DFT results

Q: What does LDA give for Mg2MoInO6 (R3)?
A: The largest single-site spin moment (m_max) is 0.690 μB.

Q: What does HSE12s give for BaMoSe3 (P63/mmc)?
A: The largest single-site spin moment (m_max) is 1.617 μB.

Task: estimate the LDA result for O (P42/mnm).
Answer: largest single-site spin moment (m_max) 0.626 μB

Task: estimate the PBEsol result for Na2VS2F (C2/m) (+3.38% shear strain between [010] and [100]) (remark: doubtful: the result may have an error that comes from the set-up or the analysis).
Answer: largest single-site spin moment (m_max) 1.412 μB

Q: What does HSE06 give for Ca2FeMoO6 (P4/mmm) (on the lattice of Sr2FeMoO6) (remark: doubtful)?
A: The largest single-site spin moment (m_max) is 4.184 μB.
Experimentally, unstrained Ca2FeMoO6 (P21/c) has an ordered moment of 4 μB (for Fe, neutron diffraction).

Task: estimate the LDA+U result for PuKCO5 (P63/mmc).
Answer: largest single-site spin moment (m_max) 2.355 μB

Q: What does LDA give for lithium iron(III) oxide (LiFeO2) (I41/amd) (spins up-down-up-down) (remark: doubtful)?
A: The largest single-site spin moment (m_max) is 2.321 μB and the ΔE vs. the FM-start solution is 118.5 meV per Fe atom.
When LiFeO2 (tetragonal, I41/amd) is measured, the ordered moment is 4.5 μB (for Fe, 77 K).

Q: What does HSE06 give for NiVO4 (C2/m) (+3% uniaxial strain along [010])?
A: The largest single-site spin moment (m_max) is 0.943 μB.

Task: estimate the PBEsol result for Ni3Pt2Mo3Mn2 (P4/mmm) (+1% biaxial strain in the (110) plane) (remark: doubtful: a reported test of magnetic order or of stability may not show what is said of it).
Answer: largest single-site spin moment (m_max) 3.347 μB

Q: What does TM give for NpBaO3 (Pm-3m)?
A: The largest single-site spin moment (m_max) is 3.066 μB.

Task: estimate the HISS result for C10H24Cu2N4O8 (P-1) (remark: not the ground state).
Answer: largest single-site spin moment (m_max) 0.749 μB

Q: What does HSE06 give for Gd3Al5O12 (Ia-3d)?
A: The largest single-site spin moment (m_max) is 6.940 μB.